Simulation summary

formula; space group; method; remark; result; observed
monoclinic iron(II) metasilicate; C2/c, monoclinic; PBEsol+DMFT at 600 K; -; magnetic-ion contribution to the states at the poorer edge of that gap 53 %; -
orthorhombic AlAgTeSe; I212121, orthorhombic; r²SCAN; -; bulk modulus B0 50 GPa; -
inverse trirutile Cr2WO6; P42/mnm; r2SCAN+U+rVV10; -; "maximum atomic magnetic moment μ_max 2.39 μ_B; magnetisation μ0M 0.00 T; energy advantage of parallel spin alignment over the best alternative arrangement -11 meV per magnetic atom"; ordered moment 2.1 μB (tetragonal, for Cr, neutron diffraction)
Mn2V3O8; C2/m; r2SCAN+U+rVV10; -; "shear modulus G 49 GPa; elastic modulus (E) 134 GPa"; -
monoclinic Al4CaSrO8; P21, monoclinic; r²SCAN; -; bulk modulus B0 86 GPa; -
tetragonal Sn2Cu2La; P4/nmm, tetragonal; r²SCAN; -; average volume per atom 21.5 Å³ per atom; volume 20.94 Å³/atom (diffraction)
monoclinic NbTi5C3; C2/m, monoclinic; r²SCAN; -; formation enthalpy -0.70 eV per atom; -
triclinic NbCaO4; P-1, triclinic; HSE06 with spin-orbit coupling; -; "HSE06 direct–fundamental gap difference including SOC 0.06 eV; decrease in the HSE06 bandgap on including SOC 0.00 eV"; -
monoclinic CdLiRbO2; C2/m, monoclinic; r²SCAN; -; average volume per atom 15.7 Å³ per atom; -
monoclinic FeMg2NdO6; Pc, monoclinic; r²SCAN; 4f moments left out; "maximum atomic magnetic moment μ_max 2.34 μ_B; magnetisation μ0M 0.00 T; energy advantage of parallel spin alignment over the best alternative arrangement -6 meV per magnetic atom"; -
zinc-blende MgSe; F-43m; r²SCAN; -; energy of the rocksalt phase relative to this phase 6 meV per atom; -
C15 V2Ta; Fd-3m, cubic; r²SCAN; -; "theoretical density 10.50 g cm⁻³; decomposition energy (negative if stable) 15 meV per atom; cohesive energy 5.85 eV per atom; density of states at the Fermi level 1.72 per eV per atom"; -
beta-NaFeO2-type lithium indium disulfide; -; HSE; -; calculated E_gap 3.32 eV; band gap 3.59 eV (298 K)
RbAg2Br3; Cmcm; r2SCAN+rVV10; -; bulk modulus B0 17 GPa; -
monoclinic lithium permanganate; P21/c, monoclinic; HSE; -; calculated E_gap 2.75 eV; -
cubic Co6Y12Te; Im-3, cubic; r²SCAN; -; "shear modulus G 27 GPa; elastic modulus (E) 68 GPa"; -
orthorhombic AlMnY; Imma, orthorhombic; r²SCAN; -; "shear modulus G 52 GPa; elastic modulus (E) 125 GPa"; -
orthorhombic AlMg2SbN4; Pmn21, orthorhombic; derived from r2SCAN and from the RPA on the volume (on r2SCAN's orbitals); -; contraction due to the RPA correction -0.4 %; -
trigonal AlFe2Tb; P-3m1, trigonal; r²SCAN; -; "shear modulus G 51 GPa; elastic modulus (E) 129 GPa"; -
orthorhombic BaLiN (301); Pnma, orthorhombic; r²SCAN; may be polar; surface energy per unit area 0.53 J/m2; -
tetragonal Al2MgGeN4; I-4, tetragonal; r²SCAN; -; formation enthalpy -1.13 eV per atom; -
orthorhombic ZnBa2P2 (130); Ibam, orthorhombic; r2SCAN+rVV10; -; surface energy per unit area 0.64 J/m2; -
tetragonal SnBeAg2S4; I-42m, tetragonal; r2SCAN+rVV10; -; net magnetic moment μ 0.00 μB/atom; -
tetragonal GaHg2CuS4; I-4, tetragonal; HSE; -; "calculated min. direct gap 1.02 eV; calculated band gap with SOC 1.01 eV; theoretical density 6.21 g cm⁻³; decomposition energy (negative if stable) 7 meV per atom"; -